crystal, space group, system, theory, remark, result, measured
Y4InS2, P21/m, "neutral missing yttrium atom (v_{Y}) (4-fold site), 28 atoms per supercell", hybrid DFT (HSE06), -, DOS near EF (about ±0.4 eV) 0.466 states/eV per atom, -
Y8Sb3Te4, C2/m, "phosphorus substitutional on tellurium (P_{Te}) (site 3 of 3), 1 in every 8 substituted", DFT (LDA), doubtful: it includes the strain energy of another functional's geometry, energy of substitution -0.8 eV, -
Ga3AlBAs5, Cm, "(010) surface, 5.8 Å film", mBEEF, -, EA 5.1 eV, -
CaBi2SnO6, R3, "antimony substitutional on tin (Sb_{Sn}), 1 in every 4 substituted", TM, doubtful: it includes the strain energy of another functional's geometry, energy of substitution 1.8 eV, -
Ga2Te5, I4/m, -, PBEsol+D3(BJ), -, CBM effective mass 0.12 m0, -
ordered RuGe0.5Si0.5(110) surface, Fm-3m, 4.2 Å thick layer, HSEsol, -, calculated bandgap energy 0.0 eV, "bulk RuGe0.5Si0.5 (alloy, P213): band gap = 0.2 eV (electrical transport)"
Ta2WTiC4, I-4m2, "(100) surface, 4.4 Å film", r2SCAN+SOC, -, calculated bandgap energy 0.0 eV, -
Ta10Nb3, P-1, -, DFT (r2SCAN), -, calculated bandgap energy 0.0 eV, -
AgCuSnTe3, P21/m, "neutral missing copper atom (v_{Cu}), 24 atoms per supercell", DFT (r2SCAN), "doubtful: the cells may differ in a second way, such as a distortion that only some of them made, so their differences needn't come from the stated change", largest displacement of a host atom 0.455 angstrom, -
Ba3La3As2PSe3, Cm, -, hybrid DFT (HSE06), -, calculated bandgap energy 1.3 eV, -
ZnN6, C2, "neutral missing nitrogen atom (v_{N}) (site 6 of 8), 42 atoms per supercell", hybrid DFT (HSE06), -, average outward displacement of the defect's nearest neighbors -0.552 angstrom; largest displacement of a host atom 1.215 angstrom, -
Sc8P3Te3S, R-3m, "neutral missing scandium atom (v_{Sc}) (5-fold site), 30 atoms per supercell", rev-vdW-DF2, -, DOS near EF (about ±0.4 eV) 0.549 states/eV per atom, -
GaBNP, C2/m, "2D form, 3-layer", r2SCAN+D3(BJ), -, calculated bandgap energy 1.6 eV, -
AlTiNbO6, Cc, "cadmium substitutional on aluminum (Cd_{Al}), 1 in every 4 substituted", DFT (r2SCAN), -, energy of substitution 6.0 eV, -
ordered NaCl0.8Br0.2, C2/m, -, DFT (r2SCAN), -, atomic volume 23 Å3/atom, -
Fe2Zr2CSi2(100) surface, C2/m, 4.0 Å thick layer, DFT (LDA), -, DOS near EF (about ±0.2 eV) 0.901 states/eV per atom, -
ordered Sr0.5Ca0.5O2(010) surface, C2/m, 4.7 Å thick layer, HISS, -, calculated bandgap energy 4.5 eV, -
ordered Mg1.5Zn0.25Cd0.25IrSi, Cm, -, DFT (PBEsol), -, calculated bandgap energy 0.0 eV, -
Sc3ZnGa3Ge2(10-10) surface, P-62m, 11.8 Å thick layer, hybrid DFT (HSE06), -, WF 3.3 eV, -
PtAuBi6, C2/m, -, HSE12, -, DOS near EF (about ±0.4 eV) 0.398 states/eV per atom, -
lautite (CuAsS), Pnma, "(110) surface, 5.3 Å film", SevenNet-0 (machine-learned potential), -, γ_surf 0.3 J/m2, -
Ca2LaZn2Ga2(11-20) surface, R-3m, 4.4 Å thick layer, DFT (r2SCAN), -, γ_surf 1.0 J/m2, -
BaPt2Al2(100) surface, I4/mmm, 8.5 Å thick layer, DFT (r2SCAN), -, average nearest-neighbor distance 2.649 angstrom; film thickness measured between the outermost atomic centers 6.492 angstrom; shortest interatomic distance d_min 2.453 angstrom, -
KAgSe, P4/nmm, -, DFT (r2SCAN), -, stiffness matrix element C44 10.85 GPa; Poisson's ratio (Hill) 0.308; longitudinal sound velocity vl (polycrystalline) 3.233 km/s; polycrystalline transverse sound velocity 1.703 km/s; Debye temperature from elastic wave velocities 191.6 K, -